{"formula": "hexagonal Li₃P", "case": "at 6 GPa", "xc": "r2SCAN", "remark": "doubtful", "V/N [Å3/atom]": 12.9, "experimental value": "Li3P (P63/mmc) at ambient pressure: volume 14.63 Å³/atom (167 K, diffraction)"}
{"formula": "CoInSi", "sg": "P2₁/m, no. 11", "case": "+3% biaxial strain in the (010) plane", "xc": "HSE06", "V/N [Å3/atom]": 15.6}